DFT results

Q: What does SevenNet-0 (machine-learned potential) give for VNbCN (space group P3m1)?
A: The elastic stiffness constant C44 is 70.78 GPa, the Poisson's ratio (Voigt–Reuss–Hill average) is 0.329, the aggregate compressional wave velocity VP is 7.735 km/s, the vt (polycrystal) is 3.903 km/s and the Debye temperature from elastic constants is 596.4 K.

Task: estimate the PET-OMAD-S (machine-learned potential) result for tetragonal platinum monosulfide (at 10 GPa).
Answer: elastic stiffness constant C44 25.23 GPa, Poisson's ratio (Voigt–Reuss–Hill average) 0.433, aggregate compressional wave velocity VP 4.460 km/s, vt (polycrystal) 1.528 km/s and Debye temperature from elastic constants 201.2 K

Q: What does GGA-PBEsol give for Al2GaNP2 (space group P3m1)?
A: The elastic stiffness constant C44 is 44.07 GPa, the Poisson's ratio (Voigt–Reuss–Hill average) is 0.285, the HV (empirical estimate) is 7.823 GPa, the aggregate compressional wave velocity VP is 7.252 km/s, the vt (polycrystal) is 3.977 km/s and the Debye temperature from elastic constants is 514.7 K.

Task: estimate the GGA-PBEsol result for B2 nickel monoaluminide (space group Pm-3m).
Answer: elastic stiffness constant C44 129.0 GPa, Poisson's ratio (Voigt–Reuss–Hill average) 0.304, aggregate compressional wave velocity VP 6.767 km/s, vt (polycrystal) 3.588 km/s and Debye temperature from elastic constants 525.5 K
When it is measured, the C44 is 112 GPa (B2, single crystal, 298 K) and the Poisson's ratio is 0.313 (polycrystal, 295 K).

Task: estimate the GGA-PBEsol result for zircon-type lutetium vanadate.
Answer: elastic stiffness constant C44 46.51 GPa, Poisson's ratio (Voigt–Reuss–Hill average) 0.334, aggregate compressional wave velocity VP 5.904 km/s, vt (polycrystal) 2.946 km/s and Debye temperature from elastic constants 421.9 K

Q: What does PET-OMAD-S (machine-learned potential) give for Cd2MgSe3 (space group P3m1)?
A: The elastic stiffness constant C44 is 12.00 GPa, the Poisson's ratio (Voigt–Reuss–Hill average) is 0.373, the aggregate compressional wave velocity VP is 3.713 km/s, the vt (polycrystal) is 1.670 km/s and the Debye temperature from elastic constants is 185.8 K.

Task: estimate the PET-MAD-S 1.6 (machine-learned potential) result for WSiC2 (space group P3m1).
Answer: elastic stiffness constant C44 37.71 GPa, Poisson's ratio (Voigt–Reuss–Hill average) 0.354, aggregate compressional wave velocity VP 6.290 km/s, vt (polycrystal) 2.986 km/s and Debye temperature from elastic constants 444.2 K

Task: estimate the MACE-MPA-0 (machine-learned potential) result for TaVC2 (space group P-6m2).
Answer: elastic stiffness constant C44 115.3 GPa and Poisson's ratio (Voigt–Reuss–Hill average) 0.368

Task: estimate the PET-OMAD-S (machine-learned potential) result for AgGaTe2 (space group I-42d).
Answer: elastic stiffness constant C44 23.38 GPa, Poisson's ratio (Voigt–Reuss–Hill average) 0.332, aggregate compressional wave velocity VP 3.397 km/s, vt (polycrystal) 1.703 km/s and Debye temperature from elastic constants 183.0 K
As measured, it has a longitudinal speed of sound of 2.99 km/s and a Debye temperature of 212 K (chalcopyrite).

Task: estimate the GGA-PBEsol result for CaF2 (space group Fm-3m).
Answer: elastic stiffness constant C44 33.55 GPa, Poisson's ratio (Voigt–Reuss–Hill average) 0.292, aggregate compressional wave velocity VP 6.652 km/s, vt (polycrystal) 3.602 km/s and Debye temperature from elastic constants 504.9 K
In the lab, it shows a C44 of 34.7 GPa (fluorite, single crystal, 293 K, ultrasonic), a Poisson's ratio of 0.284 (fluorite, 298 K, Hill average of single-crystal constants, pulse ultrasonic), a longitudinal speed of sound of 6.696 km/s (273.1 K, Hill average of single-crystal constants), a transverse speed of sound of 3.665 km/s (fluorite, 295.5 K, Hill average of single-crystal constants, pulse ultrasonic) and a Debye temperature of 474 K (from Debye-type fit to thermal expansion).

Q: What does GGA-PBEsol give for rock-salt scandium monosulphide (space group Fm-3m) (at 2.5 GPa)?
A: The elastic stiffness constant C44 is 36.50 GPa, the Poisson's ratio (Voigt–Reuss–Hill average) is 0.277, the aggregate compressional wave velocity VP is 7.333 km/s, the vt (polycrystal) is 4.073 km/s and the Debye temperature from elastic constants is 528.8 K.

Task: estimate the PET-OMAD-S (machine-learned potential) result for Pb2ZnSTe2 (space group P-3m1).
Answer: elastic stiffness constant C44 25.55 GPa, Poisson's ratio (Voigt–Reuss–Hill average) 0.315, aggregate compressional wave velocity VP 3.184 km/s, vt (polycrystal) 1.654 km/s and Debye temperature from elastic constants 183.8 K

Task: estimate the PBE+D3(BJ) result for GeSSe (space group P3m1) (-1% strain applied along the [0001] axis).
Answer: elastic stiffness constant C44 11.88 GPa and Poisson's ratio (Voigt–Reuss–Hill average) 0.271

Q: What does GGA-PBEsol give for Re (space group Fm-3m) (remark: doubtful)?
A: The elastic stiffness constant C44 is 237.2 GPa.

Q: What does PET-MAD-S 1.6 (machine-learned potential) give for TiSiC2 (space group P-4m2)?
A: The elastic stiffness constant C44 is 87.27 GPa, the Poisson's ratio (Voigt–Reuss–Hill average) is 0.311, the aggregate compressional wave velocity VP is 9.169 km/s, the vt (polycrystal) is 4.801 km/s and the Debye temperature from elastic constants is 704.6 K.

Task: estimate the Stillinger-Weber (force field) result for wurtzite cadmium(II) selenide (space group P63mc).
Answer: elastic stiffness constant C44 28.93 GPa, Poisson's ratio (Voigt–Reuss–Hill average) 0.255, aggregate compressional wave velocity VP 4.074 km/s, vt (polycrystal) 2.335 km/s and Debye temperature from elastic constants 255.3 K
As measured, it has a C44 of 13.17 GPa (hexagonal, single crystal, constant electric field), a Poisson's ratio of 0.37, a longitudinal speed of sound of 3.86 km/s (single crystal, 300 K, piezoelectrically active mode), a transverse speed of sound of 1.622 km/s (polycrystal, 295 K, ultrasonic pulse-echo) and a Debye temperature of 181 K.

Q: What does PET-OMAD-S (machine-learned potential) give for 2H-zinc(II) sulfide (at 2.5 GPa)?
A: The elastic stiffness constant C44 is 28.76 GPa, the Poisson's ratio (Voigt–Reuss–Hill average) is 0.325, the aggregate compressional wave velocity VP is 5.553 km/s, the vt (polycrystal) is 2.826 km/s and the Debye temperature from elastic constants is 355.6 K.
Experiment gives ZnS (F-43m) at ambient pressure a transverse speed of sound of 2.78 km/s (from the shear modulus and density). Experiment gives ZnS (P63mc) at ambient pressure a C44 of 28.6 GPa and a Poisson's ratio of 0.31 (single crystal). Experiment gives ZnS (cubic, F-43m) at ambient pressure a Debye temperature of 330 K. Experiment gives ZnS (sphalerite, F-43m) at ambient pressure a longitudinal speed of sound of 5.31 km/s (mean value for mineral).

Task: estimate the GGA-PBE result for elemental silver (space group Fm-3m).
Answer: elastic stiffness constant C44 41.56 GPa, Poisson's ratio (Voigt–Reuss–Hill average) 0.362, aggregate compressional wave velocity VP 3.562 km/s, vt (polycrystal) 1.655 km/s and Debye temperature from elastic constants 212.4 K
Measurements on it find a C44 of 46.1 GPa (A1, single crystal, 298 K, adiabatic), a Poisson's ratio of 0.367 (isotropic), a longitudinal speed of sound of 3600 m/s (typical value), a transverse speed of sound of 1690 m/s (fcc) and a Debye temperature of 214 K (from elastic constants, from experimental elastic constants).

Q: What does GGA-PBE give for fcc lanthanum metal?
A: The elastic stiffness constant C44 is 19.71 GPa, the Poisson's ratio (Voigt–Reuss–Hill average) is 0.252, the aggregate compressional wave velocity VP is 2.678 km/s, the vt (polycrystal) is 1.543 km/s and the Debye temperature from elastic constants is 153.3 K.
In experiments on it, the C44 is 18 GPa (fcc, single crystal, 298 K, metastable fcc phase), the Poisson's ratio is 0.28 (fcc, polycrystal, derived from measured elastic moduli) and the Debye temperature is 140 K (β, calorimetric). In experiments on La (P63/mmc), the longitudinal speed of sound is 2.69 km/s and the transverse speed of sound is 1.486 km/s (293 K).

Task: estimate the PET-OMAD-S (machine-learned potential) result for anti-La2O3-type Mg3Sb2 (at 3 GPa).
Answer: elastic stiffness constant C44 25.94 GPa, Poisson's ratio (Voigt–Reuss–Hill average) 0.315, aggregate compressional wave velocity VP 4.511 km/s, vt (polycrystal) 2.346 km/s and Debye temperature from elastic constants 270.4 K
As measured, Mg3Sb2 (P-3m1) at ambient pressure has a longitudinal speed of sound of 3.794 km/s (polycrystal, resonant ultrasound spectroscopy), a transverse speed of sound of 1.984 km/s (polycrystal, resonant ultrasound spectroscopy) and a Debye temperature of 241 K (single crystal, calorimetric, T^3 term of low-temperature heat capacity).

Q: What does CHGNet 0.3.0 (machine-learned potential) give for PtRu2 (space group P-3m1)?
A: The elastic stiffness constant C44 is 60.06 GPa, the Poisson's ratio (Voigt–Reuss–Hill average) is 0.381, the aggregate compressional wave velocity VP is 4.818 km/s, the vt (polycrystal) is 2.110 km/s and the Debye temperature from elastic constants is 290.2 K.

Q: What does GGA-PBEsol give for AlCuAg (space group F-43m)?
A: The elastic stiffness constant C44 is 7.72 GPa, the isotropically averaged Drude plasma energy is 9.200 eV, the mean ρ0 × λ over crystal directions is 6.952 10⁻¹⁶ Ω m², the Poisson's ratio (Voigt–Reuss–Hill average) is 0.456, the aggregate compressional wave velocity VP is 4.125 km/s and the vt (polycrystal) is 1.171 km/s.

Q: What does GGA-PBEsol give for ordered Cd0.5Hg0.5S0.5Se0.5 (space group P3m1)?
A: The elastic stiffness constant C44 is 12.38 GPa, the Poisson's ratio (Voigt–Reuss–Hill average) is 0.376, the aggregate compressional wave velocity VP is 3.390 km/s, the vt (polycrystal) is 1.509 km/s and the Debye temperature from elastic constants is 169.3 K.

Q: What does SevenNet-0 (machine-learned potential) give for WHfC (space group P3m1)?
A: The elastic stiffness constant C44 is 68.14 GPa, the Poisson's ratio (Voigt–Reuss–Hill average) is 0.362, the aggregate compressional wave velocity VP is 4.922 km/s, the vt (polycrystal) is 2.289 km/s and the Debye temperature from elastic constants is 315.8 K.

Q: What does MACE-MPA-0 (machine-learned potential) give for NbTa2N3 (space group P-6)?
A: The elastic stiffness constant C44 is 96.02 GPa, the Poisson's ratio (Voigt–Reuss–Hill average) is 0.374, the aggregate compressional wave velocity VP is 6.388 km/s, the vt (polycrystal) is 2.865 km/s and the Debye temperature from elastic constants is 428.0 K.

Task: estimate the PET-OMat-S (machine-learned potential) result for AlRuTi2 (space group Fm-3m).
Answer: elastic stiffness constant C44 58.13 GPa, Poisson's ratio (Voigt–Reuss–Hill average) 0.404, aggregate compressional wave velocity VP 5.530 km/s, vt (polycrystal) 2.216 km/s and Debye temperature from elastic constants 300.4 K

Q: What does EAM (force field) give for AlPtTi2 (space group P3m1) (remark: doubtful: it relaxed to a cell whose proportions differ from the given one's by over 8%)?
A: The elastic stiffness constant C44 is 25.61 GPa, the Poisson's ratio (Voigt–Reuss–Hill average) is 0.371, the aggregate compressional wave velocity VP is 4.643 km/s, the vt (polycrystal) is 2.102 km/s and the Debye temperature from elastic constants is 276.5 K.

Q: What does PET-OMAD-S (machine-learned potential) give for O3-sodium cobalt oxide (space group R-3m)?
A: The elastic stiffness constant C44 is 73.76 GPa, the Poisson's ratio (Voigt–Reuss–Hill average) is 0.265, the aggregate compressional wave velocity VP is 7.216 km/s, the vt (polycrystal) is 4.082 km/s and the Debye temperature from elastic constants is 642.7 K.

Task: estimate the GGA-PBEsol result for WMo2Ru (space group Fm-3m).
Answer: elastic stiffness constant C44 118.1 GPa, Poisson's ratio (Voigt–Reuss–Hill average) 0.353, aggregate compressional wave velocity VP 5.702 km/s, vt (polycrystal) 2.720 km/s and Debye temperature from elastic constants 368.9 K

Task: estimate the PET-OMAD-S (machine-learned potential) result for ThCr2Si2-type ScCo2Si2.
Answer: elastic stiffness constant C44 98.56 GPa, Poisson's ratio (Voigt–Reuss–Hill average) 0.256, aggregate compressional wave velocity VP 7.242 km/s, vt (polycrystal) 4.147 km/s and Debye temperature from elastic constants 579.9 K

Task: estimate the GGA-PBE result for B2 AgMg.
Answer: elastic stiffness constant C44 48.88 GPa, Poisson's ratio (Voigt–Reuss–Hill average) 0.305, aggregate compressional wave velocity VP 4.158 km/s, vt (polycrystal) 2.202 km/s and Debye temperature from elastic constants 276.9 K
Experimentally, AgMg (Pm-3m) has a C44 of 48 GPa (B2, single crystal, 298 K).

Q: What does PET-OMAD-S (machine-learned potential) give for SnGaCaH (space group P3m1)?
A: The elastic stiffness constant C44 is 27.38 GPa, the maximum zone-centre phonon frequency ω_max of the modelled cell is 1253 cm^-1, the Poisson's ratio (Voigt–Reuss–Hill average) is 0.264, the aggregate compressional wave velocity VP is 4.016 km/s, the vt (polycrystal) is 2.274 km/s and the Debye temperature from elastic constants is 279.9 K.